Ta5N6 (P63/mcm) | vdW-DF-C09 (remark: doubtful) | density of states within about 0.4 eV of the Fermi level: 0.272 states/eV per atom
Ti3CN2 (P21/m), (001) in-plane biaxial strain of -2% | DFT (PBE) | longest distance from Ti to its first shell of neighbours: 2.137 Å | strain normal to the (001) plane: 1.177 %
K2HgAs (P63/mmc), +2% biaxial strain in the (10-10) plane | DFT (PBEsol) | density of states within about 0.2 eV of the Fermi level: 0.663 states/eV per atom | energy relative to the unstrained cell: 1.379 meV/atom | mean in-plane stress, positive in tension: 0.413 GPa
Pb2SnTiO6 (Amm2) | DFT (PBE) | lowest optical phonon at the zone centre (negative if imaginary): 47.55 cm⁻¹ | mean electronic relative permittivity: 5.670 | long-wavelength refractive index (mean over directions): 2.381
In3TeSeS (Cm), P = 4.5 GPa | DFT-LDA (remark: doubtful: the gap is so narrow that the bands may be inverted) | hole mass (harmonic mean over directions): 0.239 m_e
Fe5Co6Pt2Cu (P4mm) | EAM (force field) | shear modulus (Hill average): 70.44 GPa | Young's modulus (Hill average): 189.4 GPa | elastic constant C11: 241.5 GPa | elastic constant C12: 189.3 GPa | elastic constant C13: 180.6 GPa | elastic constant C33: 241.1 GPa
PbSnSSe (P4/mmm), -1% [110] uniaxial strain | DFT-LDA (remark: without LO-TO splitting) | highest zone-center phonon frequency: 123 cm-1
CdSnGe2O7 (C2), +1% [100] uniaxial strain | DFT (PBEsol) | hole mass (harmonic mean over directions): 2.502 m_e | energy relative to the unstrained cell: 0.451 meV/atom | uniaxial stress, positive in tension: 1.229 GPa
rock-salt InN (Fm-3m), +1.5% uniaxial strain along [001] | DFT-LDA (remark: doubtful: the result may owe much to the strain of another method's geometry) | density of states within about 0.2 eV of the Fermi level: 0.044 states/eV per atom
tantalum mononitride (P63/mmc), at the lattice parameters of HfN | DFT (PBEsol) | mean distance to the nearest neighbour: 2.248 Å | mean distance from the Ta site to its 6 nearest neighbours: 2.248 Å
Bi2OSBr2 (P-4m2) | PBE+D3(BJ) | formation energy: -0.8 eV/atom
MnFe3Pd2Ni2 (P4mm) | PET-OMat-S (machine-learned potential) | bulk modulus: 111 GPa
cubic LaAlO3 (Pm-3m), +1% biaxial strain in the (111) plane | RPBE+D3 | energy relative to the unstrained cell: 2.675 meV/atom | mean in-plane stress, positive in tension: 4.125 GPa
CdZnS2 (Cm) | DFT (PBEsol) | mean electron effective mass: 0.14 m_e
CuGaBr4, free-standing 2D crystal | optB88-vdW | ionization energy: 5.5 eV
ZnIn2Se4 (I-4), -2% biaxial strain in the (001) plane | PW91 | computed band gap: 0.9 eV; vs observed: unstrained ZnIn2Se4 (thiogallate, I-4): band gap 1.74 eV (300 K, indirect, optical)
lithium aluminum oxide (P4mm) | HSE06 hybrid DFT | computed smallest direct gap: 3.181 eV
chromium diselenide (Pa-3) | rev-vdW-DF2 | density: 6.306 g/cm³ | mean distance to the nearest neighbour: 2.496 Å | lattice constant a: 6.047 Å | shortest distance from Cr to another atom: 2.496 Å
ScGaN2 (R-3m), at the lattice parameters of ScInN2 | DFT (PBE) | computed smallest direct gap: 1.544 eV
Ta2WMo2 (I4mm), (001) in-plane biaxial strain of -1.5% | PET-OMat-S (machine-learned potential) | energy relative to the unstrained cell: 9.958 meV/atom | mean in-plane stress, positive in tension: -6.513 GPa
PbTiO2Se (Pmm2) | rev-vdW-DF2 | volume: 18 Å³/atom
Cu3ZnS4 (P3m1) | MACE-MPA-0 (machine-learned potential) (remark: without LO-TO splitting) | highest zone-center phonon frequency: 308 cm-1
Ru3Mo5 (C2/m) | DFT (PBEsol) | mean distance from the Ru site to its 8 nearest neighbours: 2.692 Å
TiFeO4 (C222), -0.75% [110] uniaxial strain | DFT (PBEsol) | longest distance from Ti to its first shell of neighbours: 1.993 Å | mean transverse strain: 0.320 %
3C-silicon carbide | DFT (PBE) | volume: 10 Å³/atom; vs observed: volume 10.35 Å³/atom (diffraction)
rock-salt scandium phosphide (Fm-3m) | r²SCAN+SOC (remark: without LO-TO splitting) | highest zone-center phonon frequency: 301 cm-1
Mn3PtO (P-4m2), +1.6% axial strain along [110] at fixed cross-section | DFT (PBEsol) | net magnetic moment: 0.0 μB/atom
triclinic Mn4Al11, (100) in-plane biaxial strain of +3.6% | DFT (PBE) | volume: 15 Å³/atom; vs observed: unstrained Mn4Al11 (P-1): volume 14.45 Å³/atom (diffraction)
GeSiC2 (P-4m2), (001) in-plane biaxial strain of -0.75% | DFT (PBE) | lowest optical phonon at the zone centre (negative if imaginary): 281.8 cm⁻¹ | mean electronic relative permittivity: 7.520
CdZn3Te4 (P3m1) | DFT (PBE) | mean electron effective mass: 0.07 m_e
VNbCN (P-6m2) | DFT (PBE) | density of states within about 0.2 eV of the Fermi level: 0.535 states/eV per atom | mean Fermi velocity: 4.538 10⁵ m/s
MgZn3O4 (Cc) | DFT-LDA (remark: doubtful: it includes the strain energy of another functional's geometry) | energy relative to the Cm order with 42% unlike pairs: -0.287 meV/atom